Simulation summary

According to r²SCAN, hexagonal EuBe$_3$O$_4$ in P-62c (remark: the magnetic order is undecided) has a maximum local magnetic moment of 6.77 μ_B, a volume magnetization μ$_{0M}$ of 1.01 T and an energy advantage of parallel spin alignment over the best alternative arrangement of 1 meV per magnetic atom.
According to r2SCAN+D4, triclinic S$_4$O$_7$F$_8$ in P1 has a mass density of 2.38 g/cm3.
In the lab, HgTe (F-43m) shows a volume of 33.50 Å³/atom (diffraction). According to r2SCAN+rVV10, HgTe in F-43m has an atomic volume of 34.7 A^3/atom.
According to HSE, YAgTe2 in P-421m has a computed band gap of 1.45 eV.
At the r²SCAN level, Li4NiSn in P6/mmm shows an enthalpy of formation of -0.21 eV atom⁻¹.
According to r²SCAN, rhombohedral Li$_8$Ga$_3$ in R-3m has an atomic volume of 15.7 A^3/atom.
As measured, KBiF6 (P-4c2) has a volume of 17.33 Å³/atom (diffraction). At the HSE level, KBiF6 in R-3, #148 shows an atomic volume of 17.0 A^3/atom.
According to r²SCAN, Li8Fe3Pd9 in P4/mmm has a mass density of 7.59 g/cm3, a decomposition energy (negative if stable) of 21 meV per atom, a cohesive energy of the solid of 3.50 eV atom⁻¹ and a total density of states (TDOS) at E$_F$ of 0.33 per eV per atom.
According to r²SCAN, triclinic Sc$_4$Hf$_6$Co$_2$Ni$_7$ in P-1 has an enthalpy of formation of -0.36 eV atom⁻¹.
At the GGA-PBEsol level, Ba2EuNbO6 in I4/m shows a f-electron excitation energy to the unoccupied bands in the Hubbard-I approximation of 6.9 eV.
At the r2SCAN+rVV10 level, hexagonal K$_3$SeS$_2$ in P-62m shows a mass density of 2.31 g/cm3, a decomposition energy (negative if stable) of 6 meV per atom and a cohesive energy of the solid of 3.05 eV atom⁻¹.
At the r²SCAN level, orthorhombic scandium tantalate (ScTaO$_4$) in P2$_1$2$_1$2 shows an atomic volume of 11.7 A^3/atom.
At the r2SCAN+U level, monoclinic Co$_2$CrVO$_8$ in Cm shows an atomic volume of 11.3 A^3/atom.
According to r2SCAN+rVV10, Pa2VO6 in C2/m has a computed band gap of 0.00 eV.
According to GGA-PBE, Cr2C in Pnnm has a magnetization M of 0.00 μ_B/atom.
According to r2SCAN+rVV10, LuAl3SbSe5 in P-31m has an enthalpy of formation of -1.05 eV atom⁻¹.
According to r2SCAN+rVV10, monoclinic LiCuPtI$_6$ in C2 has an atomic volume of 30.7 A^3/atom.
At the r²SCAN level, tetragonal Ta$_3$Ga$_2$ in P4/mbm shows a magnetization M of 0.00 μ_B/atom.
At the r2SCAN+rVV10 level, tetragonal BaPo$_2$ in I4/mcm shows an atomic volume of 41.5 A^3/atom.
According to r²SCAN, tetragonal Mn$_2$CoCuSb$_2$ in P-4m2 has a mass density of 7.55 g/cm3, a decomposition energy (negative if stable) of 8 meV per atom, a cohesive energy of the solid of 3.53 eV atom⁻¹ and a total density of states (TDOS) at E$_F$ of 0.32 per eV per atom.
According to r²SCAN, hexagonal KYP$_2$O$_6$ in P6$_3$/mmc has a mass density of 3.00 g/cm3 and a cohesive energy of the solid of 5.67 eV atom⁻¹.
As measured, ReO3 (Pm-3m) has a volume of 13.02 Å³/atom (diffraction). According to GGA-PBE, cubic rhenium trioxide has an atomic volume of 13.4 A^3/atom.
At the GGA-PBE level, LaGeSi in Cmcm shows an enthalpy of formation of -0.54 eV atom⁻¹.
According to r2SCAN+U, monoclinic Sr$_4$Sn$_3$VO$_{12}$ in P2$_1$/m has an atomic volume of 12.8 A^3/atom.
According to GGA-PBE, CrMnPt2 in I4/mmm has an atomic volume of 14.4 A^3/atom.
At the r2SCANh level, Ag2AlTe2I in I-4m2 shows a computed minimum direct band gap of 1.65 eV and a mass density of 5.39 g/cm3.
According to r²SCAN, monoclinic CsCdAlSe$_3$ in C2 has an enthalpy of formation of -1.08 eV atom⁻¹.
According to r2SCAN+U, K2Cr3F9 in Cm has an atomic volume of 14.3 A^3/atom.
According to r2SCAN+D4, S2Br in Pban has an enthalpy of formation of 0.03 eV atom⁻¹.
At the r²SCAN level, cubic RuRhGa$_2$ in Fm-3m shows an atomic volume of 13.4 A^3/atom.
At the DD-r2SCANH with spin-orbit coupling level, CsHSO4 in P1, #1 shows a computed band gap of 9.99 eV.
According to r²SCAN, tetragonal Cs$_4$Sc$_3$F$_{13}$ in P4/mmm has an enthalpy of formation of -3.77 eV atom⁻¹.